Simulation summary

crystal; symmetry; case; method; remark; result; experiment
beta-calcium tetraborate; -; Mg substituting for Ca, 1 of 4 replaced; DD-PBE0; -; "theoretical largest energy gap near the Fermi level 8.748 eV; theoretical energy gap between occupied and unoccupied states 8.748 eV"; -
CaFeC; P4/nmm; (100) surface, 12.0 Å film; mBEEF; -; work function Φ 3.39 eV; -
In2AlAs3; C2; (100) surface, 12.6 Å thin film; HSE06; -; γ_surf 0.65 J m⁻²; -
pyrite-type rhodium(IV) oxide; -; -; SevenNet-l3i5 (machine-learned potential); -; formation energy from the elements -0.68 eV/atom; RhO2 (P42/mnm): formation enthalpy = -245 kJ/mol (extrapolated from measurements at 850 to 1,050 K, at 298 K, from a solid-state electrochemical cell's emf)
Ta3B2; P4/mbm; Zn substituting for Ta (6-fold site), 1 of 18 replaced; r2SCAN+rVV10; -; substitution energy 3.82 eV; -
La2Pd6Ga; C2/m; -; MACE-MPA-0 (machine-learned potential); -; Debye temperature derived from elastic moduli 228.7 K; -
half-Heusler LiZnAs; F-43m; -; HSE06; -; theoretical Eg^dir 1.513 eV; band gap = 1.5 eV (direct)
BaAu2Sn2; P4/nmm; (100) surface, 9.5 Å thin film; PBEsol; -; γ_surf 0.72 J m⁻²; -
ordered Hf2.5Zr0.5ZnP; Cm; -; GAM; doubtful: it relaxed to a cell whose proportions differ from the given one's by over 8%; "D(E) averaged from about 0.4 eV below to about 0.4 eV above EF 0.645 states/eV per atom; formation energy referenced to the Cmcm phases of Zr3ZnP and Hf3ZnP 2.344 meV per atom"; -
Pt5Cu; C2/m; (110) surface, 8.0 Å thin film; PBEsol; -; γ_surf 2.20 J m⁻²; -
Ir5Pt; Cmmm; (010) surface, 17.3 Å thin film; r2SCAN+SOC; -; work function Φ 5.66 eV; -
Hf6TeS; I222; -; r2SCAN; -; volume per atom 20.5 Å³/atom; -
CrIr2Rh; I4/mmm; (100) surface, 5.7 Å thin film; r2SCAN; -; net magnetization 0.56 μB/atom; -
Ga5AlPAs5; Cm; Te substituting for As (site 4 of 5), 1 in 20; r2SCAN; -; "a 17.43 Å; cell parameter along the b axis 4.001 Å; lattice parameter c 8.018 Å; mean dopant-site bond length (CN = 4) 2.681 Å; relative variation of the volume per atom 1.497 %"; -
Ga8N5P3; P3m1; Se substituting for N (site 1 of 5), 1 of 15 replaced; r2SCAN+D4; -; substitution energy 0.83 eV; -
Na2CaZn2O4; C2/m; neutral Li interstitial, 27-atom cell; r2SCAN; -; maximum host-atom displacement 0.543 Å; -
W2Si10C11N; P1; -; PBEsol; -; D(E) averaged from about 0.4 eV below to about 0.4 eV above EF 0.415 states/eV per atom; -
α-calcium difluoride; -; (311) surface, 4.9 Å thin film; LDA; -; E_vac − E_VBM 6.95 eV; CaF2 (Fm-3m): ionisation energy = 11.96 eV (printed as work function, Fermi energy plus half the gap)
Na16Ba6N; Im-3m; neutral Ba antisite on the Na site (6-fold site), 46-atom simulation cell; r2SCAN; -; "mean outward relaxation of the nearest neighbours around the defect 0.238 Å; maximum host-atom displacement 0.244 Å"; -
Pt5Al3; Pbam; As substituting for Al (next to 2 Al and 10 Pt), 1 of 12 replaced; MS1; doubtful: it includes the strain energy of another functional's geometry; substitution energy 3.13 eV; -
ZnP2O4H4; Pmma; S substituting for O (2-fold site), 1 of 16 replaced; HSE06+D3(BJ); doubtful: the cell isn't fully relaxed; "theoretical largest energy gap near the Fermi level 4.808 eV; theoretical energy gap between occupied and unoccupied states 4.808 eV"; -
CsRb3Pd2H4; Amm2; -; PBEsol; -; volume per atom 23.6 Å³/atom; -
Zr4Ta2C5; C2/m; (110) surface, 9.3 Å film; r2SCAN+D3(BJ)-ATM; -; work function Φ 2.70 eV; -
La2Cu3Ga6; P-62m; (10-10) surface, 6.6 Å thin film; PBEsol; -; γ_surf 1.30 J m⁻²; -
HfTa5C6; P-3m1; Zr substituting for Hf, 1 of 4 replaced; HSE12s; -; D(E) averaged from about 0.4 eV below to about 0.4 eV above EF 0.251 states/eV per atom; -
ordered Mg1.5Cd0.5SnO4; C2/m; -; RS-DDH; -; "theoretical largest energy gap near the Fermi level 4.104 eV; theoretical energy gap between occupied and unoccupied states 4.104 eV"; -
Ba2V3O9; P2_1; Cr substituting for vanadium (site 3 of 3), 1 of 6 replaced; r2SCAN; doubtful: differences from other cells or methods may come from unequal k-meshes, smearings or other settings; maximum local spin moment 2.425 μ_B; -
beta-manganese(IV) oxide; -; neutral interstitial O, 24-atom simulation cell; HSEsol; -; "total magnetic moment per cell 0.000 μ_B; maximum local spin moment 2.539 μ_B"; -
Hf5Ti5Ge6; Amm2; neutral Ge vacancy (site 3 of 4), 32-atom cell, from the pure elements; r2SCAN; -; E_form 4.24 eV; -
1T-HfS2; P-3m1; sheet, 1 layer; rev-vdW-DF2; -; me* 0.42 mₑ; -
ordered BaS0.8Te0.2; Immm; -; HSE06; -; volume per atom 35.0 Å³/atom; -
MoPd3; R-3m; (11-20) surface, 4.1 Å thin film; r2SCAN; -; work function Φ 4.57 eV; -